## Hg2C2S3I4 (space group P21/c)
r2SCAN+rVV10 results
mean atomic volume: 29.4 Å³/atom
experiment: volume = 29.33 Å³/atom (173 K, diffraction)

## Sc4Ru2Sn5 (space group P2/m)
r2SCAN results
mean atomic volume: 21.3 Å³/atom

## MnIr4Ga3 (space group Pmmm)
r2SCAN results
mean atomic volume: 13.9 Å³/atom

## Sr6Bi2AsI3 (space group C2/m)
r2SCAN+rVV10 results
mean atomic volume: 38.7 Å³/atom

## Zr4Ga2CN (space group P-3m1)
r2SCAN results
mean atomic volume: 16.6 Å³/atom

## Sr3MgGe2 (space group Ibam)
r2SCAN results
mean atomic volume: 31.4 Å³/atom

## Au3Sn2Si (space group C2/c)
r2SCAN results
mean atomic volume: 22.8 Å³/atom

## Tm2Co3Ga9 (space group Cmcm)
r2SCAN results
mean atomic volume: 15.1 Å³/atom